Computed values

| Compound | Symmetry | Case | expt. | Functional | Remark | Total magnetic moment per atom [μB/atom] |
|---|---|---|---|---|---|---|
| S4 V1 W2 | No. 12 | - | - | GGA-PBEsol | - | 0.0 |
| Fe2 Ru1 Zn3 | No. 123 | same cell size and shape as Fe2RuAl3 | - | AM05 | - | 0.8 |
| CaCoMnGe2 | I-4m2 | +1.5% biaxial strain in the (001) plane, other dimensions held | - | GGA-PBEsol | - | 0.5 |
| CrNi5 | Cmmm | - | - | MGGAC | - | 0.8 |
| Cs1 Cu1 F6 Fr2 | No. 225 | - | - | HSE | - | 0.2 |
| Al1 Ni7 | No. 139 | ε_biax = +1.5% in the (100) plane, all other strains zero | - | MS-B86bl | - | 0.5 |
| B2 Fe1 Mn1 | No. 38 | - | B2 Fe1 Mn1 (alloy, Pnma): saturation moment per atom = 0.6816 μB (magnetometry) | HISS | - | 1.3 |
| Mn3 Pt1 | No. 221 | - | - | MGGAC | - | 2.6 |
| MnRuNiGa | I-4m2 | - | - | SCAN+rVV10 | - | 1.0 |
| Cu3 Ni4 Pd1 | No. 166 | - | - | r²SCAN | - | 0.3 |
| antiperovskite Co3MgC | No. 221 | - | - | r²SCAN | doubtful: the run may have ended in a false, metastable or unconverged electronic or spin state | 0.4 |
| Br3 F1 K2 V1 | No. 71 | - | - | GGA-PBEsol | not the ground state | 0.4 |
| Co2GaGe | Fm-3m | +3% biaxial strain in the (001) plane | - | GGA-PBEsol | - | 0.3 |
| C2 Fe1 N2 S2 | No. 12 | uniaxial strain ε = +0.75% along [100] | - | rVV10 | not the ground state | 0.6 |
| VO2 | Pnnm | on the lattice of MnO2 | - | r²SCAN | - | 0.3 |
| Co1 Ga1 Ni2 | No. 216 | - | - | HSE | - | 0.8 |